Calculated properties

As3Cd2PSi2 (C2, no. 5) was studied in Boltzmann equation in r2SCAN, where its fraction of the phonon thermal conductivity carried by interband tunneling at 300 K (r2SCAN BTE) equals 0.71 %, its κph anisotropy ratio (max/min, 300 K, r2SCAN-BTE) equals 1.19, its 300 K lattice thermal conductivity (LTC) in the lowest-κ direction from r2SCAN Boltzmann transport calculations equals 7.64 W/m-K, its average phonon broadening relative to mode frequency at 300 K from the BTE with the r2SCAN functional equals 0.96 % and its orientationally averaged κ_lat at 300 K from r2SCAN equals 8.37 W/m-K.
Measurements on Cd0.5Zn0.5Te (alloy, F-43m) find a thermal conductivity of 2.473 W/(m K) (295 K, photopyroelectric diffusivity and effusivity). Within Boltzmann equation in r2SCAN, CdTe2Zn (I-42d, no. 122) is found to have a fraction of the phonon thermal conductivity carried by interband tunneling at 300 K (r2SCAN BTE) of 2.00 %, a κph anisotropy ratio (max/min, 300 K, r2SCAN-BTE) of 1.08, a 300 K lattice thermal conductivity (LTC) in the lowest-κ direction from r2SCAN Boltzmann transport calculations of 5.20 W/m-K, an average phonon broadening relative to mode frequency at 300 K from the BTE with the r2SCAN functional of 1.40 % and an orientationally averaged κ_lat at 300 K from r2SCAN of 5.48 W/m-K.
chalcopyrite As2BeSn was studied in Boltzmann equation in r2SCAN+rVV10, where its fraction of the phonon thermal conductivity carried by interband tunneling at 300 K (r2SCAN BTE) equals 0.46 %, its κph anisotropy ratio (max/min, 300 K, r2SCAN-BTE) equals 1.14, its 300 K lattice thermal conductivity (LTC) in the lowest-κ direction from r2SCAN Boltzmann transport calculations equals 23.02 W/m-K, its average phonon broadening relative to mode frequency at 300 K from the BTE with the r2SCAN functional equals 0.28 % and its κl,avg (300 K, phonon BTE, r2SCAN) equals 25.23 W/m-K.
S3SbSc (P21/m, no. 11) was studied in Boltzmann equation in r2SCAN+rVV10, where its fraction of the phonon thermal conductivity carried by interband tunneling at 300 K (r2SCAN BTE) equals 3.67 %, its κph anisotropy ratio (max/min, 300 K, r2SCAN-BTE) equals 6.67, its 300 K lattice thermal conductivity (LTC) in the lowest-κ direction from r2SCAN Boltzmann transport calculations equals 1.31 W/m-K, its average phonon broadening relative to mode frequency at 300 K from the BTE with the r2SCAN functional equals 1.67 % and its isotropically averaged lattice contribution to the thermal conductivity at 300 K (vdW-corrected r2SCAN) equals 5.22 W/m-K.
When CuAlTe2 (I-42d) is measured, the thermal conductivity is 5.6 W/(m K) (300 K, less the electrons' part). Within Boltzmann equation in r2SCAN+rVV10, chalcopyrite copper aluminum ditelluride is found to have a fraction of the phonon thermal conductivity carried by interband tunneling at 300 K (r2SCAN BTE) of 1.00 %, a κph anisotropy ratio (max/min, 300 K, r2SCAN-BTE) of 1.03, a 300 K lattice thermal conductivity (LTC) in the lowest-κ direction from r2SCAN Boltzmann transport calculations of 10.71 W/m-K, an average phonon broadening relative to mode frequency at 300 K from the BTE with the r2SCAN functional of 0.95 % and an isotropically averaged lattice contribution to the thermal conductivity at 300 K (vdW-corrected r2SCAN) of 10.9 W/m-K.
Experiment gives LiTaO3 (R3c) a thermal conductivity of 4.2 W/(m K) (single crystal). LiNbO3-type lithium tantalate was studied in Boltzmann equation in r2SCAN, where its fraction of the phonon thermal conductivity carried by interband tunneling at 300 K (r2SCAN BTE) equals 6.26 %, its κph anisotropy ratio (max/min, 300 K, r2SCAN-BTE) equals 1.39, its r2SCAN phonon thermal conductivity κph in the direction of poorest heat conduction at 300 K equals 5.95 W/m-K, its average phonon broadening relative to mode frequency at 300 K from the BTE with the r2SCAN functional equals 2.59 % and its κl,avg (300 K, phonon BTE, r2SCAN) equals 6.73 W/m-K.
Experimentally, Bi2Te2Se (R-3m) has a thermal conductivity of 0.013 W/(cm K) (300 K, lattice part, n-type). Within Boltzmann equation in r2SCAN+rVV10, tetradymite-type Bi2Te2Se (R-3m) is found to have a fraction of the phonon thermal conductivity carried by interband tunneling at 300 K (r2SCAN BTE) of 6.00 %, a κph anisotropy ratio (max/min, 300 K, r2SCAN-BTE) of 3.39, a 300 K lattice thermal conductivity (LTC) in the lowest-κ direction from r2SCAN Boltzmann transport calculations of 0.72 W/m-K, an average phonon broadening relative to mode frequency at 300 K from the BTE with the r2SCAN functional of 3.10 % and a κl,avg (300 K, phonon BTE, r2SCAN) of 1.87 W/m-K.
Within Boltzmann equation in r2SCAN, chalcopyrite lithium gallium telluride (I-42d, no. 122) is found to have a fraction of the phonon thermal conductivity carried by interband tunneling at 300 K (r2SCAN BTE) of 1.29 %, a κph anisotropy ratio (max/min, 300 K, r2SCAN-BTE) of 1.42, a 300 K lattice thermal conductivity (LTC) in the lowest-κ direction from r2SCAN Boltzmann transport calculations of 5.76 W/m-K, an average phonon broadening relative to mode frequency at 300 K from the BTE with the r2SCAN functional of 1.06 %, a κl,avg (300 K, phonon BTE, r2SCAN) of 6.57 W/m-K and a mean phonon thermal conductivity κph at 300 K and 20 nm grain size calculated with the r2SCAN functional of 1.5 W/m-K.